At the DFT-r2SCAN level, Pb2Si4C3Ge3 in P3m1 shows a volume of 18.6 Å³/atom.
At the DFT-PBEsol level, TlAg3O2 in R-3m (7.5 GPa) shows a volume of 17.5 Å³/atom.
At the PBE+D3(BJ) level, Hf2TiSe4Te2 in P3m1 (+0.8% biaxial strain parallel to (0001)) shows a volume of 24.8 Å³/atom.
According to DFT-PBE, Hf6BiSb in P-6m2 has a formation energy of -0.10 eV/atom.
According to PBE+D3(BJ), As2Te2Se in R3m (in the As2Te2S lattice) (remark: without LO-TO splitting) has a highest zone-center phonon frequency of 215 cm-1.
At the PET-OMAD-S (machine-learned potential) level, GaAlPAs in R3m (-0.5% biaxial strain in the (11-20) plane) shows a volume of 21.4 Å³/atom.
According to DFT-PBEsol, Ba2TiTaO6 in P4/mmm (-0.5% biaxial strain parallel to (001)) has a volume of 13.0 Å³/atom.
At the PET-MAD-S 1.6 (machine-learned potential) level, WIrO6 in P4/mmm (-1% biaxial strain parallel to (100)) shows a volume of 13.3 Å³/atom.
According to DFT-PBE, Mg2HgZnTe4 in R3m has a mean electron effective mass of 0.07 m_e.
According to MACE-MPA-0 (machine-learned potential), MgCdAlGa3Se8 in R3m has a volume of 23.5 Å³/atom.
According to DFT-PBEsol, Mo3Fe3Sn2 in Amm2 (uniaxially strained by +1.2% along [001]) has a lattice constant a of 4.449 Å, a lattice constant b of 5.488 Å, a lattice constant c of 9.984 Å, a density of 9.440 g/cm³, a mean distance to the nearest neighbour of 2.592 Å and a shortest distance from Sn to its first shell of neighbours of 2.732 Å.
At the DFT-PBEsol level, alpha-Ti in P63/mmc shows a volume of 16.7 Å³/atom. Experimentally, it has a volume of 17.66 Å³/atom (diffraction).
At the Tersoff (force field) level, Ge2Si in I-4m2 (+2% biaxial strain parallel to (001)) (remark: without LO-TO splitting) shows a highest zone-center phonon frequency of 434 cm-1.
According to DFT-PBEsol, alpha2-Ti3Ga (-0.75% biaxial strain parallel to (0001)) has a volume of 15.5 Å³/atom. When unstrained Ti3Ga (P63/mmc) is measured, the volume is 16.54 Å³/atom (diffraction).
According to DFT-PBEsol, TaWMoN3 in P3m1 has a calculated band gap of 0.00 eV.
At the DFT-r2SCAN level, L12 Ni3Pt in Pm-3m shows a bulk modulus of 224 GPa.